MoSi2-type PdTi2, (100) surface, 4.6 Å thick
functional: PBEsol
surface energy: 2.38 J/m²

CdAs (Pbca), (001) surface, 4.1 Å film
functional: PBE
electron affinity (EA): 3.49 eV

ordered RuP0.5Sb0.5 (Pmn21), point defect Se_P, with 25% selenium
functional: r2SCAN
remark: doubtful: the average over energy may be far from the value at the Fermi level itself, and can even change the other way
mean density of states in a window of roughly ±0.4 eV centred on EF: 0.557 states/eV per atom

W3VTi2N6 (Imm2)
functional: LAK
remark: doubtful: it includes the strain energy of another functional's geometry
mixing enthalpy with respect to Imm2 VWN2 and Imm2 TiWN2: -5.560 meV/atom

TiSnS4, (110) film, about 8 Å thick (on the ordered crystal's own axes), with Te for the outermost S
functional: r2SCAN
electron affinity (EA): 5.48 eV

CuNaO (I4/mmm), point defect Ni_Cu, 1 of 12 replaced
functional: PBEsol
largest local spin magnetic moment μ_spin: 0.749 μB

lead sulfite (Pnma)
functional: PBEsol
V/N: 14.6 Å3/atom
lab value: PbSO3 (P21/m): volume = 14.77 Å³/atom (diffraction)

ScSbSe2Te (R3m), freestanding sheet, 2L
functional: LDA
remark: doubtful
ionization energy: 5.83 eV

WHfN2 (P-6m2)
functional: PET-OMAD-S (machine-learned potential)
lowest zone-center optical phonon frequency (negative if imaginary): 122.7 1/cm

GeSb2Se2Te2 (R3m)
functional: rev-vdW-DF2
remark: doubtful: the gap is so narrow that the bands may be inverted
hole effective mass (harmonic mean over directions): 0.222 mₑ

rock-salt tin selenide, (001) surface, 12.0 Å thick
functional: BLYP
remark: doubtful: it includes the strain energy of another functional's geometry
surface energy: -0.01 J/m²

SnSb2Te4 (R-3m), sheet, 1 layer
functional: rVV10
cleaving energy: 0.44 J/m²

RuCuAl4 (I422), (100) surface, 6.0 Å film
functional: PBE
mean distance to the closest neighbouring atom: 2.514 Å
distance between the top and bottom atomic planes of the slab: 4.737 Å
shortest interatomic distance d_min: 2.495 Å

Hg6ZnSeTe6 (R3m), P substituting for Te (site 3 of 6), 16.7% P
functional: PBE
remark: doubtful
net spin magnetic moment per cell: 0.137 μB
largest local spin magnetic moment μ_spin: 0.025 μB

AlSc5N6 (P31m)
functional: PET-OMAD-S (machine-learned potential)
heat of formation: -1.83 eV per atom

CdBeSSe (R3m)
functional: PBE0@PBE
theoretical Eg^dir: 3.614 eV

NiCoSi2 (Pmm2)
functional: PET-OMat-S (machine-learned potential)
V/N: 11.4 Å3/atom

HfIr3 (Pm-3m), Zr substituting for Hf, 1 in 8
functional: r2SCAN
unit cell dimension a: 3.945 Å
⟨dNN⟩ (dopant site, 12-fold coordination): 2.798 Å
volumetric strain based on volume per atom: 0.169 %

PbSn4Se5 (I4/mmm), (110) surface, 6.0 Å film
functional: HSE03
electron affinity (EA): 3.16 eV

CdPbI4 (P3m1), point defect V_I[0] (site 1 of 4), cell size N_atoms = 24
functional: PBE+D3(BJ)
mean radial displacement of the defect's first coordination shell (positive outward): -0.218 Å
max. displacement of host atoms: 0.291 Å

SnZnTe2 (P4/mmm)
functional: PBEsol
Debye temperature derived from elastic moduli: 198.0 K

4H-copper (P63/mmc), point defect Zn_Cu (site 1 of 2), with 25% zinc
functional: PBE
remark: doubtful
volumetric strain based on volume per atom: 4.585 %

ordered In0.375Ga0.125Al0.5P0.75As0.25 (Cm)
functional: PBE
hole effective mass (harmonic mean over directions): 0.230 mₑ
mixing enthalpy with respect to Amm2 Ga2Al2P3As and Amm2 In2Al2P3As: 7.809 meV/atom

magnesium alanate, point defect V_Al[0] in a sheet, cell size N_atoms = 44
functional: HSE06@PBE
remark: doubtful
ionization energy: 6.80 eV